Task: estimate the DFT (PBEsol) result for B2 TlBr.
Answer: cell length a 3.914 Å
Experimentally, it has a = 3.97 Å (CsCl type, 298 K).

Q: What does SCAN give for CaBi2 (Cmcm)?
A: The cell length a is 4.727 Å, the lattice parameter b is 17.027 Å and the c-axis length is 4.535 Å.
Experiment gives CaBi2 (Cmcm) a = 4.696, b = 17.081, c = 4.611 Å (orthorhombic ZrSi2 type, 300 K, powder XRD, on the paper's own axes).

Task: estimate the optB88-vdW result for rutile CrO2.
Answer: cell length a 4.429 Å and c-axis length 2.920 Å
Measurements on CrO2 (P42/mnm) find a = 4.419, c = 2.915 Å (rutile).

Q: What does r²SCANh give for SiI4 (Pa-3)?
A: The cell length a is 12.313 Å.
Measurements on it find a = 12.01 Å (cubic).

Q: What does LAK give for Tl6SI4 (P4/mnc)?
A: The cell length a is 9.595 Å and the c-axis length is 10.027 Å.
When Tl6SI4 (P4/mnc) is measured, a = 9.176, c = 9.588 Å (293 K, diffraction).

Q: What does DFT (PBEsol) give for grossite CaAl4O7?
A: The cell length a is 12.890 Å, the lattice parameter b is 8.903 Å, the c-axis length is 5.439 Å and the unit cell parameter beta is 106.96 °.
In the lab, CaAl4O7 (C2/c) shows a = 12.886, b = 8.883, c = 5.442 Å (295 K, powder X-ray diffraction, on the paper's own axes).

Task: estimate the BLYP result for B2 TiRu.
Answer: cell length a 3.118 Å
Experimentally, TiRu (Pm-3m) has a = 3.06 Å.

Q: What does r²SCAN+D3 give for orthorhombic As2O5?
A: The cell length a is 4.637 Å, the lattice parameter b is 8.417 Å and the c-axis length is 8.679 Å.
In experiments on it, a = 4.626, b = 8.449, c = 8.646 Å (diffraction, on the paper's own axes).